First-principles data

Within PET-OMAD-S (machine-learned potential), tetragonal MgZr<sub>2</sub>ScRu<sub>2</sub> (P4mm) is found to have a mean atomic volume of 18.5 Å³/atom. Within DFT-PBEsol, B2 CuTi (Pm-3m) is found to have a mean atomic volume of 14.1 Å³/atom. In experiments on CuTi (P4/mmm), the volume is 14.08 Å³/atom (diffraction). Au3In (Pmmn) (+0.75% shear strain between [010] and [100]) was studied in DFT-r2SCAN, where its DOS near E<sub>F</sub> (about ±0.2 eV) equals 0.292 states/eV per atom, its strain energy E<sub>s</sub> equals 0.121 meV atom⁻¹ and its stress in shear equals 0.258 GPa. monoclinic C<sub>3</sub>H<sub>3</sub>BrN<sub>2</sub>O<sub>3</sub> (P2<sub>1</sub>/m) was studied in DFT (LDA) (remark: doubtful), where its orientationally averaged effective hole mass (harmonic average) equals 2.932 m_0. Within DFT-r2SCAN, trigonal Ru<sub>5</sub>RhPt<sub>2</sub> (P3m1) (+2.25% uniaxial deformation along [11-20]) is found to have a mean atomic volume of 14.2 Å³/atom. C12H8AuN5O3 (C2, monoclinic) (-1.5% isotropic strain within the (001) plane) was studied in HSE06+D3(BJ), where its conduction-band effective mass equals 2.09 m_0. Within DFT-r2SCAN, hexagonal InCuGa<sub>2</sub>O<sub>4</sub> (P-6m2) is found to have a mean atomic volume of 11.8 Å³/atom. tetragonal BaCu<sub>2</sub>P<sub>2</sub> (I4/mmm) (ε<sub>biax</sub> = +2.4% in the (100) plane) was studied in DFT-PBEsol, where its DOS near E<sub>F</sub> (about ±0.2 eV) equals 0.489 states/eV per atom, its strain energy E<sub>s</sub> equals 9.576 meV atom⁻¹ and its average in-plane stress (tensile positive) equals 3.417 GPa. Within DFT-r2SCAN, orthorhombic NiCuSn<sub>8</sub> (C222) is found to have a DOS near E<sub>F</sub> (about ±0.2 eV) of 0.369 states/eV per atom. Within rVV10, C8H12N4 (P-1) (-2.4% uniaxial strain along [001]) is found to have a calculated electronic band gap of 2.87 eV. Au3NbSe3Te (R3m) was studied in DFT-r2SCAN, where its orientationally averaged effective hole mass (harmonic average) equals 0.394 m_0 and its median energy of optical transitions equals 3.682 eV. orthorhombic Rb<sub>2</sub>Ag<sub>2</sub>HfS<sub>4</sub> (C222) was studied in DFT-HSE06, where its calculated electronic band gap equals 2.87 eV.